CoO (P42/mmc) by PBEsol (remark: without LO-TO splitting) => maximum zone-center phonon frequency (no LO-TO splitting) 620 cm-1 [expt.: CoO (distorted rocksalt, antiferromagnetic, Fm-3m): highest zone-centre phonon = 363.1 cm⁻¹ (single crystal, 8 K, infrared reflectivity)]
Zr3NbN4 (Pm-3m) by r²SCAN (remark: without LO-TO splitting) => maximum zone-center phonon frequency (no LO-TO splitting) 506 cm-1
TiMo2Pt2Al3 (P4mm) by MACE-MPA-0 (machine-learned potential) (remark: without LO-TO splitting) => maximum zone-center phonon frequency (no LO-TO splitting) 286 cm-1
CdHgSTe (Cm) by r²SCAN (remark: without LO-TO splitting) => maximum zone-center phonon frequency (no LO-TO splitting) 272 cm-1
Sc2SnSb (R-3m), using the Sc2SnAs cell parameters by HISS (remark: without LO-TO splitting) => maximum zone-center phonon frequency (no LO-TO splitting) 301 cm-1
Ga2Al3S8 (C2/m) by MACE-MPA-0 (machine-learned potential) (remark: without LO-TO splitting) => maximum zone-center phonon frequency (no LO-TO splitting) 362 cm-1
L10 TiAl by LDA (remark: without LO-TO splitting) => maximum zone-center phonon frequency (no LO-TO splitting) 317 cm-1
CdZnS2 (Pmn21) by r2SCAN+D3(BJ) (remark: without LO-TO splitting) => maximum zone-center phonon frequency (no LO-TO splitting) 328 cm-1
In2Al5As6Sb (R3m), -1.5% biaxial strain in the (0001) plane by r²SCAN (remark: without LO-TO splitting) => maximum zone-center phonon frequency (no LO-TO splitting) 378 cm-1
BaSnF6 (Fm-3m), +1.6% biaxial strain parallel to (001), zero out-of-plane strain by PET-MAD-S 1.6 (machine-learned potential) (remark: without LO-TO splitting) => maximum zone-center phonon frequency (no LO-TO splitting) 584 cm-1
SrOs2O6 (P-31m), under biaxial strain of +1.5% in the (0001) plane by SevenNet-l3i5 (machine-learned potential) (remark: without LO-TO splitting) => maximum zone-center phonon frequency (no LO-TO splitting) 653 cm-1
Pd3Au (I4/mmm), at a pressure of 4 GPa by HSE06 (remark: without LO-TO splitting) => maximum zone-center phonon frequency (no LO-TO splitting) 207 cm-1